Computed values

## intermetallic VMn2Sn (Fm-3m)
MACE-MPA-0 (machine-learned potential) results
Hill shear modulus: 57.53 GPa
VRH-averaged elastic modulus E: 148.7 GPa
single-crystal elastic constant C11: 178.3 GPa
single-crystal elastic constant C12: 90.02 GPa
single-crystal elastic constant C44: 68.66 GPa
VRH Poisson's ratio: 0.292

## ZrSiO4 (F-43m)
DFT-PBEsol results
remark: without LO-TO splitting
highest-frequency Γ mode without LO–TO splitting: 1049 1/cm
experimental value: ZrSiO4 (zircon, tetragonal, I41/amd): highest zone-centre phonon 1008 cm⁻¹ (Raman spectroscopy)